DFT results

| formula | space group | theory | formation energy from the elements [eV atom⁻¹] | experiment |
|---|---|---|---|---|
| B-type Nd2O3 | C2/m | r²SCAN | -3.6 | Nd2O3 (P-3m1): formation enthalpy -1807 kJ/mol (powder, 298.15 K, assessed combustion and solution calorimetry) |
| NaCaCrF6 | P6_322 | PBEsol | -3.1 | - |
| Ti3Co4Ge2Si | P3m1 | r²SCAN | -0.6 | - |
| Mg5Tl | Cm | r²SCAN | 0.0 | - |
| ordered Na0.5Li0.5CuF3 | Pc | r²SCAN | -2.3 | - |
| NiMn2OsO6 | P1 | r²SCAN+U | -1.6 | - |
| K2FeBeH6 | P-3m1 | r²SCAN | -0.3 | - |
| ordered Hg0.75Cd0.25Sb | Pc | r²SCAN | 0.0 | - |